Simulation summary

Compound & Symmetry & System & Functional & Remark & Result & observed \\
\hline
scheelite-type BaWO4 & I41/a & - & DFT (r2SCAN) & - & calculated direct gap Eg,dir 5.165 eV & - \\
ordered In₀.₂₅Ga₀.₇₅Se₀.₇₅S₀.₂₅ & No. 156 & - & PET-OMAD-S+D3(BJ) (machine-learned potential) & without LO-TO splitting & highest Γ-point phonon frequency 313 1/cm & - \\
ScIn₂Al₃N₆ & No. 156 & - & MACE-MPA-0 (machine-learned potential) & without LO-TO splitting & highest Γ-point phonon frequency 782 1/cm & - \\
LuNi₂B₂C & No. 139 & at 2 GPa & MACE-MPA-0 (machine-learned potential) & - & cell volume per atom 10.4 Å³/atom & - \\
MgCdTe2 & P-4m2 & +2.4% uniaxial strain along [001] & DFT (PBEsol) & - & calculated direct gap Eg,dir 1.377 eV & - \\
NiRu2Zn & P4/mmm & - & MACE-MPA-0 (machine-learned potential) & - & polycrystalline shear modulus in the Voigt-Reuss-Hill approximation 53.99 GPa; modulus of elasticity (Hill average) 147.6 GPa; elastic modulus C11 236.7 GPa; elastic modulus C12 181.6 GPa; elastic modulus C13 153.9 GPa; elastic modulus C33 220.2 GPa & - \\
LT-LiCoO₂ & - & - & DFT (r2SCAN) & - & maximum atom-resolved spin moment 0.000 Bohr magnetons & - \\
B₆N₅P & No. 8 & - & rev-vdW-DF2 & - & mean density of states in a window of roughly ±0.4 eV centred on EF 0.107 states/eV per atom & - \\
MgTiO3 & C2/m & +3% biaxial strain in the (001) plane & rSCAN & - & harmonic mean of the directional hole effective masses 2.953 m_0 & - \\
BiInSb₂Te₆ & No. 8 & +1% uniaxial strain along [010] & PBE+D3(BJ) & doubtful & mean density of states in a window of roughly ±0.2 eV centred on EF 0.064 states/eV per atom & - \\
C14 NbMn₂ & - & - & LAK & doubtful: it includes the strain energy of another functional's geometry & enthalpy of formation 0.54 eV/atom & formation enthalpy = -45.04 kJ/mol (C14 Laves, MgZn2-type, 298 K, drop isoperibolic calorimetry in Ni bath) \\
KLaZrTiO₆ & No. 82 & +1.5% biaxial strain in the (001) plane & LAK & - & calculated direct gap Eg,dir 3.117 eV & - \\
Ta2NbN3 & P-6 & +1% biaxial strain in the (0001) plane & DFT (PBEsol) & - & mean density of states in a window of roughly ±0.2 eV centred on EF 0.107 states/eV per atom; energy difference ΔE with respect to the unstrained lattice 4.620 meV atom⁻¹; half-trace of the in-plane stress tensor (compression negative) 6.663 GPa & - \\
AlW3 & R-3m & - & EAM (force field) & - & cell volume per atom 17.7 Å³/atom & - \\
ordered LiTa₀.₅Nb₀.₅O₃ & No. 25 & - & SevenNet-l3i5 (machine-learned potential) & without LO-TO splitting & highest Γ-point phonon frequency 849 1/cm & - \\
ordered Hg₀.₅Mg₀.₅Se & No. 160 & - & PBE+D3(BJ) & doubtful: it includes the strain energy of another functional's geometry & relative total energy (P3m1 phase taken as zero) 3.22 meV atom⁻¹ & - \\
ordered GaP₀.₂₅As₀.₅Sb₀.₂₅ & No. 156 & - & DFT (PBEsol) & - & lattice parameter a 4.030 angstrom; length of lattice vector c 13.31 angstrom; theoretical density 5.159 g/cm3; average nearest-neighbor distance ⟨dNN⟩ 2.444 angstrom & - \\
RuB₄ & No. 58 & at 4 GPa & DFT (PBE) & - & maximum first-shell bond length around ruthenium 2.346 angstrom; volume change -1.517 % & - \\
Li₂NbSbO₆ & No. 146 & - & HSE06@PBE & - & calculated direct gap Eg,dir 4.751 eV & - \\
Ni₃In₂Bi₂ & No. 12 & - & DFT (PBEsol) & - & lattice parameter a 12.55 angstrom; unit-cell edge length b 4.133 angstrom; length of lattice vector c 5.378 angstrom; theoretical density 10.30 g/cm3; average nearest-neighbor distance ⟨dNN⟩ 2.609 angstrom; conventional unit cell angle β 107.9 deg & - \\
ScCd₂AsO₆ & No. 123 & - & DFT (PBEsol) & - & theoretical density 6.288 g/cm3; average nearest-neighbor distance ⟨dNN⟩ 2.021 angstrom; lattice parameter a 3.923 angstrom; length of lattice vector c 7.563 angstrom; mean distance d_avg of the 6 nearest atoms from the As site 1.885 angstrom & - \\
TiO2 & P3221 & -1.6% biaxial strain in the (0001) plane & rev-vdW-DF2 & - & energy difference ΔE with respect to the unstrained lattice 3.358 meV atom⁻¹; half-trace of the in-plane stress tensor (compression negative) 0.806 GPa & - \\
zinc-blende BP & No. 216 & - & PET-OMat-S+D3(BJ) (machine-learned potential) & - & theoretical Vickers hardness (Hv, empirical model) 23.47 GPa; polycrystalline longitudinal sound velocity 10.99 km s⁻¹; aggregate shear-wave velocity VS 7.148 km s⁻¹; Debye temperature from elastic constants 1037 K & nanoindentation hardness = 26 GPa (polycrystal, load 0.5 N, Berkovich nanoindentation), Debye temperature = 985 K \\
InAlNSb & Cm & +2% biaxial strain in the (010) plane & DFT (PBEsol) & - & lattice parameter a 17.38 angstrom; unit-cell edge length b 3.178 angstrom; length of lattice vector c 5.906 angstrom; theoretical density 5.748 g/cm3; average nearest-neighbor distance ⟨dNN⟩ 2.181 angstrom; maximum first-shell bond length around aluminum 1.906 angstrom & - \\
AlGa₅P₆ & No. 8 & - & GFN1-xTB (tight binding) & - & cell volume per atom 22.3 Å³/atom & - \\
ordered Ta₀.₅Nb₀.₅P & No. 44 & +2% biaxial strain in the (001) plane & DFT (PBEsol) & - & energy difference ΔE with respect to the unstrained lattice 14.95 meV atom⁻¹; half-trace of the in-plane stress tensor (compression negative) 7.784 GPa & - \\
ordered Ta₀.₂₅Nb₀.₇₅Sb & No. 25 & - & DFT (PBE) & - & K0 129 GPa & - \\
Sr3Si2Sb4 & C2/c & - & SevenNet-l3i5 (machine-learned potential) & - & polycrystalline shear modulus in the Voigt-Reuss-Hill approximation 13.99 GPa; modulus of elasticity (Hill average) 36.37 GPa; Poisson's ratio νH in the Hill approximation 0.300; polycrystalline longitudinal sound velocity 3.283 km s⁻¹; aggregate shear-wave velocity VS 1.754 km s⁻¹; Debye temperature from elastic constants 182.4 K & - \\
Ca₂SiO₄ & No. 14 & - & MACE-MPA-0+D3(BJ) (machine-learned potential) & - & cell volume per atom 13.6 Å³/atom & volume = 12.32 Å³/atom (diffraction) \\
GeSi₃C₃Sn & No. 6 & at 10 GPa & DFT (PBE) & - & calculated bandgap energy 0.00 eV & - \\
In₅AlSb₆ & No. 8 & +0.75% uniaxial strain along [010] & DFT (PBE) & - & energy difference ΔE with respect to the unstrained lattice 0.206 meV atom⁻¹; uniaxial stress σ (positive in tension) 0.278 GPa & - \\
WTcO₆ & No. 123 & - & PET-OMat-S (machine-learned potential) & - & K0 211 GPa & - \\